{"formula": "rutile SnO2", "sg": "P42/mnm", "xc": "HSE06", "theoretical Eg^dir [eV]": 2.270, "lab value": "band gap 3.8 eV (rutile, powder, UV-vis-NIR diffuse reflectance)"}
{"formula": "niobium oxyphosphate", "sg": "P4/nmm", "xc": "HSE06@PBE", "theoretical Eg^dir [eV]": 5.668}
{"formula": "AgLaNCl", "sg": "R3m", "xc": "rev-vdW-DF2", "theoretical Eg^dir [eV]": 2.265}
{"formula": "sodium tetrachloroindate", "sg": "R-3m", "xc": "PBE+D3(BJ)", "theoretical Eg^dir [eV]": 2.222}
{"formula": "Cu2ZnZrS4", "sg": "I-42m", "case": "-1.5% uniaxial strain along [001]", "xc": "PBEsol", "theoretical Eg^dir [eV]": 1.055}
{"formula": "SnGe5Si10", "sg": "P1", "case": "-1.2% uniaxial strain along [010]", "xc": "PBEsol", "theoretical Eg^dir [eV]": 0.371}
{"formula": "BaSr7Zn4S12", "sg": "Pm", "xc": "PBE", "theoretical Eg^dir [eV]": 2.359}
{"formula": "SnBr4", "sg": "P21/c", "xc": "HSE06@PBE", "theoretical Eg^dir [eV]": 3.690}
{"formula": "CaCd2As2", "sg": "P-3m1", "xc": "PBE+D3", "theoretical Eg^dir [eV]": 0.320}
{"formula": "HfTiSn2S8", "sg": "C2/m", "case": "+3% shear strain between [100] and [010]", "xc": "GLLB-SC", "theoretical Eg^dir [eV]": 0.890}
{"formula": "cubic perovskite barium titanate", "xc": "HSE06", "theoretical Eg^dir [eV]": 3.226, "lab value": "band gap 3.41 eV (thermal gap from high-temperature equilibrium conductivity (above 600 C), conductivity minimum vs PO2)"}
{"formula": "Sr2HfPbO6", "sg": "Fm-3m", "xc": "HSE06@PBE", "theoretical Eg^dir [eV]": 4.364}
{"formula": "lanthanum gallate", "sg": "Imma", "xc": "HSE06", "theoretical Eg^dir [eV]": 5.024, "lab value": "LaGaO3 (orthorhombic perovskite, Pnma): band gap 4.4 eV"}
{"formula": "monoclinic rubidium tantalate", "sg": "C2/m", "case": "+1.2% uniaxial strain along [010]", "xc": "HSE06@PBE", "theoretical Eg^dir [eV]": 5.455}
{"formula": "TiGeSiO6", "sg": "P2", "case": "-2% uniaxial strain along [010]", "xc": "optB88-vdW", "theoretical Eg^dir [eV]": 4.302}
{"formula": "ReNbS2Te2", "case": "sheet", "xc": "HSE06", "theoretical Eg^dir [eV]": 1.696}